| Compound | Space group | Case | lab value | Method | Result |
|---|---|---|---|---|---|
| Ba3CaBi2 | P4/mmm | - | - | r2SCAN meta-GGA | enthalpy of formation -1.01 eV/atom |
| tetragonal RbNaFe$_2$O$_4$ | I-4, no. 82 | - | - | r2SCAN meta-GGA | ρ$_{calc}$ 3.88 g/cc; energy relative to competing phases 62 meV/atom; E$_{coh}$ 4.54 eV/atom |
| Li2LuScO4 | P21/m | - | - | DD-r²SCANH with spin-orbit coupling | lowest direct band-to-band transition energy minus band gap in DD-r2SCANH 0.00 eV |
| monoclinic HfTiF$_8$ | C2/c, no. 15 | - | - | r²SCAN+rVV10 | net magnetization 0.00 μB/atom |
| orthorhombic MnPa$_2$O$_6$ | Immm, no. 71 | - | - | r²SCAN+U | energy relative to competing phases -52 meV/atom |
| Lu4Y2MgNi2 | Immm | - | - | r2SCAN meta-GGA | ρ$_{calc}$ 7.76 g/cc; E$_{coh}$ 4.27 eV/atom; DOS(E$_F$) 0.922 per eV per atom |
| tetragonal Cu$_2$ZnSiSe$_4$ (copper zinc silicon selenide) | I-4, no. 82 | - | - | r²SCAN+rVV10 | bulk modulus B$_0$ 75 GPa |
| rhombohedral W$_6$Co$_6$Si | R-3m, no. 166 | - | - | r2SCAN meta-GGA | dissimilarity of the filled cobalt d states to those of palladium 0.24 eV |
| monoclinic La$_2$CdO$_4$ | C2/m, no. 12 | - | - | the RPA on the volume (on PBEsol's orbitals) | V$_0$ (RPA) 17.57 Å³ per atom |
| rhombohedral chromium(III) chloride | R-3, no. 148 | - | CrCl3 (P3212): volume 22.60 Å³/atom (diffraction) | r²SCAN+U | cell volume per atom 23.6 Å³ per atom |
| monoclinic LiAsSeS | Cc, no. 9 | - | - | HSE06 hybrid DFT | calculated bandgap 1.09 eV |
| monoclinic Cu$_3$MgCoO$_6$ | C2, no. 5 | - | - | r2SCAN meta-GGA | net magnetization 0.00 μB/atom |
| NaBaAlF6 | P42/mmc | - | - | r2SCAN meta-GGA | enthalpy of formation -3.80 eV/atom |
| tetragonal Tl$_2$HgTe$_2$ | I-42d, no. 122 | - | - | r²SCAN+rVV10 | ρ$_{calc}$ 8.28 g/cc; E$_{coh}$ 2.32 eV/atom |
| tetragonal Li$_7$AsF$_4$ | I4/mmm, no. 139 | - | - | HSE06 hybrid DFT | cell volume per atom 10.7 Å³ per atom |
| imiterite Ag$_2$HgS$_2$ | - | - | - | a fit to the RPA's screening (on r²SCAN's bands) | screening wave vector 1.33 Å⁻¹ |
| AgCuF5 | P-1 | - | - | r2SCAN meta-GGA | energy relative to competing phases -6 meV/atom |
| orthorhombic AgReO$_4$ (silver perrhenate) | Cmcm, no. 63 | - | AgReO4 (I41/a): formation enthalpy -1.272 eV/atom | r2SCAN meta-GGA | enthalpy of formation -1.39 eV/atom |
| MnSiF6 | P21/c | - | - | r²SCAN+U | cell volume per atom 12.3 Å³ per atom |
| orthorhombic KPO$_3$ (potassium metaphosphate) | Pnma, no. 62 | - | - | DFT (PBE) | net magnetization 0.00 μB/atom |
| triclinic Sr$_2$CoTcO$_6$ | P-1, no. 2 | - | - | r²SCAN+U | calculated bandgap 0.00 eV |
| hexagonal LaTlIn | P6$_3$/mmc, no. 194 | no spin | - | r2SCAN meta-GGA | cell volume per atom 28.9 Å³ per atom |
| TiV2B4C | P63/mmc | - | - | r2SCAN meta-GGA | net magnetization 0.00 μB/atom |
| monoclinic TaW$_5$B$_2$H | Cm, no. 8 | no spin | - | r2SCAN meta-GGA | ρ$_{calc}$ 17.08 g/cc; E$_{coh}$ 7.14 eV/atom; DOS(E$_F$) 0.36 per eV per atom |